Simulation summary

[vdW-DF3-opt1] zinc-blende ZnSe (space group F-43m): atomic volume = 22.5 Å3/atom [expt.: volume = 22.76 Å³/atom (diffraction)]
[GGA-PBEsol] ordered SnS0.75Se0.25 (space group P4/mmm): calculated E_gap = 0.00 eV [expt.: SnS0.75Se0.25 (alloy, orthorhombic, Pnma): smallest direct gap = 1.2 eV (film, UV-Vis transmission)]
[MACE-MPA-0 (machine-learned potential)] MgZr3N4 (space group I4/mmm): lowest optical-branch frequency at the BZ center (negative for an imaginary mode) = 143.6 cm-1
[r2SCAN+SOC] NbTa2VC2 (space group Pm): enthalpy of formation = -0.64 eV/atom
[r²SCAN] Mg4ZnCdO6 (space group C2/m): CBM effective mass = 0.31 m0
[r²SCAN] weberite-type La3TaO7 (space group Cmcm), -3% uniaxial strain along [010]: atomic volume = 14.7 Å3/atom
[GGA-PBEsol] ordered CdS0.5Se0.25Te0.25 (space group P-4m2): B_0 = 53 GPa
[r2SCAN+rVV10] Sc2AuAg3 (space group P4mm): enthalpy of formation = -0.47 eV/atom
[r²SCAN] manganese aluminum boride MAB phase, uniaxially strained by +2% along [100], zero transverse strain: lowest optical-branch frequency at the BZ center (negative for an imaginary mode) = 220.1 cm-1
[rVV10] zirconium diselenide (space group P63mc) (remark: without LO-TO splitting): highest phonon wavenumber at q = 0 (without LO–TO splitting) = 245 cm-1
[GGA-PBEsol] Cs2TlCl3 (space group Immm), -0.75% biaxial strain in the (001) plane: calculated E_gap = 3.88 eV
[DFT-LDA] ordered ZnSn0.5Si0.5As1.5P0.5 (space group P1) (remark: doubtful: it includes the strain energy of another functional's geometry): enthalpy of formation = -0.17 eV/atom
[HSE] HfAl5 (space group Cmmm): lowest optical-branch frequency at the BZ center (negative for an imaginary mode) = 148.0 cm-1
[HSE] SbAlF6 (space group R-3) (remark: doubtful): directional harmonic mean hole mass ⟨1/m_h*⟩⁻¹ = 3.473 m0
[GGA-PBEsol] CuHg2AlSe4 (space group I-4): Voigt–Reuss–Hill shear modulus = 20.38 GPa, polycrystalline Young's modulus (Hill) = 55.00 GPa, elastic stiffness coefficient c11 = 78.06 GPa, elastic stiffness coefficient c12 = 53.26 GPa, elastic stiffness coefficient c13 = 52.62 GPa, elastic stiffness coefficient c33 = 74.77 GPa
[PBEsol+D3(BJ)] BaCuZnAl (space group R3m): N(E) within ~0.2 eV of E_F = 0.577 states/eV per atom, mean Fermi velocity ⟨v_F⟩ = 4.675 10⁵ m/s
[r²SCAN] LaPt4Zn (space group Cmmm): enthalpy of formation = -0.91 eV/atom
[rSCAN] NaAlAsH (space group P63mc): calculated E_gap = 2.46 eV
[BEEF-vdW] BaNiPF (space group P4/nmm), (001) plane strained biaxially by +1.6%: atomic volume = 19.7 Å3/atom
[GGA-PBEsol] Mg3Y3RhSi2 (space group P-62m): lowest optical-branch frequency at the BZ center (negative for an imaginary mode) = 106.5 cm-1, ab-plane electron-phonon resistivity at 300 K = 34.62 μΩ-cm, phonon-limited resistivity along the c axis at 300 K = 44.85 μΩ-cm, electron-phonon coupling constant λ = 0.262, mean free path l_e of conduction electrons at 300 K = 6.912 nm
[GW (G₀W₀@r2SCAN)] ordered Cd0.25Zn0.75O (space group P-4m2): calculated E_gap = 1.55 eV [expt.: Cd0.25Zn0.75O (alloy, P63mc): band gap = 2.46 eV (film, near-band-edge luminescence)]
[r2SCAN+rVV10] LaMnSbO6 (space group P312): net magnetization = 0.33 μB per atom
[GGA-PBEsol] B20 RuGe (space group P213), under uniaxial strain of -1% in the [001] direction: total energy per atom referenced to zero strain = 0.715 meV per atom, uniaxial tensile stress (negative in compression) = -1.647 GPa
[r²SCAN] Ag2MnSbS4 (space group I-42m): N(E) within ~0.4 eV of E_F = 0.200 states/eV per atom, spin polarization near E_F = 12.80 %, Γ-point frequency of the computational cell's topmost phonon branch = 278.6 cm-1, largest local spin magnetic moment μ_spin = 4.175 μB